Measurements on FeAl (Pm-3m) find an ordered moment of 0 μB (for Fe). FeAl (P4/mmm) was studied in r²SCAN, where its largest spin magnetic moment in an atom-centered sphere equals 2.27 μ_B.
Within r²SCAN+U, Mn3Ti3Sn2O16 (No. 8) is found to have a heat of formation of -2.31 eV atom⁻¹.
C3H4KN7O (P21) was studied in r²SCAN+rVV10, where its elastic tensor component C44 equals 16.6 GPa, its elastic tensor component C55 equals 17.1 GPa, its elastic tensor component C66 equals 8.1 GPa, its elastic tensor component C15 equals 2.3 GPa, its elastic tensor component C25 equals 3.4 GPa and its elastic tensor component C35 equals 27.9 GPa.
La2AgAu (No. 26) was studied in r²SCAN, where its Bader partial charge averaged over La sites equals 1.36 e, its Bader partial charge averaged over Ag sites equals -1.15 e and its Bader partial charge averaged over Au sites equals -1.58 e.
Cr2Pd9Zn (No. 123) was studied in r²SCAN, where its ω_p equals 3.49 eV, its root-mean-square Fermi velocity equals 2.43 ×10⁵ m/s, its ρλ equals 11.6 ×10⁻¹⁶ Ω m², its smallest principal plasma frequency equals 2.85 eV, its largest principal plasma frequency equals 3.76 eV and its ρ_0λ along the best axis equals 10.3 ×10⁻¹⁶ Ω m².
CaNF (No. 12) was studied in r²SCAN, where its formation energy relative to the convex hull equals 68 meV/atom, its E_coh per atom equals 4.96 eV atom⁻¹ and its density ρ equals 2.98 g cm⁻³.
Ti2Co2Pt (Cmcm) was studied in r²SCAN, where its worst-axis ρ_0λ equals 119 ×10⁻¹⁶ Ω m².
Li2CeYTe4 (No. 10) was studied in r²SCAN+rVV10, where its Bader partial charge averaged over Li sites equals 0.91 e, its Bader partial charge averaged over Ce sites equals 1.68 e, its Bader partial charge averaged over Y sites equals 1.87 e and its Bader partial charge averaged over Te sites equals -1.34 e.
Within r²SCAN+U, Mg2MnIrO6 (No. 146) is found to have a magnetic moment of 0.20 μ_B/atom.
Within r²SCAN, TlBaScF6 (No. 149) is found to have a CBM effective mass of 1.10 m_e.
Within r²SCAN, Y6Zn23 (No. 225) is found to have a V/N of 17.1 Å³ per atom.
Within r²SCAN+rVV10, Rb2HgTiS4 (No. 70) is found to have an a-axis hole effective mass of 0.83 m_e, a m_h* along c of 1.0 m_e and a hole mass along the b-axis of 4.1 m_e.
Sr2Pd5Zn5 (No. 47) was studied in r²SCAN, where its real part of the dielectric function at 633 nm equals -10 and its optical dielectric constant (imaginary part, 633 nm) equals 12.
Within r²SCAN, Dy2BiO2 (No. 139) is found to have an EFG tensor eigenvalue V_zz for Bi of -81.8 ×10²¹ V/m², a Bi-site field-gradient asymmetry parameter of 0.00, an absolute value of the nuclear quadrupole coupling constant of bismuth of 834 MHz, a position of the highest-frequency peak in the bismuth NQR spectrum of 139 MHz, an EFG tensor eigenvalue V_zz for O of 1.02 ×10²¹ V/m² and an O-site field-gradient asymmetry parameter of 0.00.
Pd8CuSi2 (No. 71) was studied in r²SCAN, where its 450 nm reflectance equals 56 %, its 550 nm reflectance equals 60 %, its 633 nm reflectance equals 64 % and its 650 nm reflectance equals 64 %.
Within r²SCAN+SOC, CsCl-type MnNi is found to have an orbital moment per Mn atom (M ∥ a) of 0.007 μ_B and an orbital moment per Ni atom (M ∥ a) of 0.048 μ_B.
FePd3Pt4 (No. 139) was studied in r²SCAN, where its closest Fe–Pt contact distance equals 2.71 Å, its closest Pd–Pt contact distance equals 2.71 Å and its distance between nearest palladium atoms equals 2.76 Å.
Within r²SCAN, CaLa3Ir8 (No. 160) is found to have a density of states at the Fermi energy of 0.82 per eV per atom.
CaMg3(CO3)4 (R32) was studied in r²SCAN, where its number of electrons in occupied 2p states per C atom equals 1.4, its occupied C 2p band centre relative to the VBM equals -6.09 eV, its number of electrons in occupied 2p states per O atom equals 4.9 and its occupied O 2p band centre relative to the VBM equals -3.23 eV.
Pd7Cu2Au3 (Fmmm) was studied in r²SCAN, where its closest Cu–Au contact distance equals 2.71 Å, its distance between nearest palladium atoms equals 2.72 Å and its closest Pd–Au contact distance equals 2.75 Å.
pucherite (BiVO4) was studied in r²SCAN, where its number of electrons in occupied 2p states per O atom equals 4.8 and its occupied O 2p band centre relative to the VBM equals -2.50 eV.
Within r²SCAN shifted to the HSE06 gap, LaCl2F (No. 15) is found to have a static index of refraction (electronic only) of 1.74, an ε_∞ of 3.01, a real refractive index (589 nm) of 1.76, a Δn (long-wavelength limit) of 0.061, an optical birefringence at 589 nm of 0.066 and a ν_d of 49.
Within r²SCAN, La6NiIr2Pt (R3) is found to have an ε_2 at 3 eV excluding the intraband (Drude) term of 14 and an ε_2 at 5 eV excluding the intraband (Drude) term of 7.5.
AgIn2AsSe2 (No. 119) was studied in r²SCAN+rVV10, where its bulk modulus divided by modulus of rigidity equals 3.41, its longitudinal elastic wave velocity (v_l) equals 3.68 km/s, its transverse sound velocity equals 1.69 km/s, its average sound speed v_avg equals 1.90 km/s, its Debye temperature θ_D equals 187 K and its κ_ph,min equals 0.43 W m-1 K-1.